We ran LDA+U on V3PO7 [R3m] (spins parallel) and found that its largest local magnetic moment (spin contribution) is 1.496 μB.

We ran r²SCAN+D3(BJ) on SbS [P-3m1] (+1% biaxial strain in the (0001) plane, other dimensions held) and found that its average distance from each atom to its closest neighbor is 2.745 angstrom, its shortest bond length from S to its first coordination sphere is 2.678 angstrom and its maximum first-shell bond length around sulfur is 2.912 angstrom.

When Zn3CdGe4As6Sb2 [P1] is calculated with SevenNet-0 (machine-learned potential), the isotropic shear modulus μ (Hill approximation) is 10.00 GPa, the VRH Young's modulus is 28.07 GPa, the polycrystalline Poisson's ratio ν (Hill average) is 0.403, the longitudinal acoustic velocity (polycrystalline average) is 3.420 km s⁻¹, the polycrystalline transverse sound velocity is 1.379 km s⁻¹ and the ΘD (elastic) is 158.0 K.

When C5N4 [R3c] (at 2 GPa) is calculated with GLLB-SC, the theoretical minimum direct band gap is 8.425 eV.

We ran WC on LiH2OCl [Pmma, No. 51] and found that its E_form is -1.4 eV atom⁻¹. Measurements on LiH2OCl (Cmcm) find a formation enthalpy of -712.5 kJ/mol, or -1.477 eV/atom (powder, 298.15 K, National Bureau of Standards evaluation of thermochemical measurements).

When TiO2 [Cmc21] is calculated with r2SCAN, the cell volume per atom is 24 Å^3/atom. Experimentally, TiO2 (P42/mnm) has a volume of 10.41 Å³/atom (diffraction).

When Zn2PN3 [Cmc21] (+1% biaxial strain in the (001) plane) is calculated with HSE06, the cell volume per atom is 11 Å^3/atom.

When CoPtPd2Si5 [P3m1] (-1.5% uniaxial strain along [0001]) is calculated with AM05, the density of electronic states g(E) within roughly 0.2 eV on either side of the Fermi level is 0.393 states/eV per atom.

We ran PBEsol on MnCo4Pt [P2/m] (+1.5% uniaxial strain along [100]) and found that its magnetization M is 1.6 μB/atom.

We ran HSEsol on WPd2Ag [P4/mmm, No. 123] (under an applied pressure of 16 GPa) and found that its cell volume per atom is 14 Å^3/atom.

When In2GaAlP4 [R3m, No. 160] (+1.6% equibiaxial strain in (0001), other strain components zero) is calculated with PBE0, the theoretical minimum direct band gap is 2.229 eV.

We ran LAK on SbBi3 [Im-3m, No. 229] and found that its theoretical energy gap is 0.0 eV.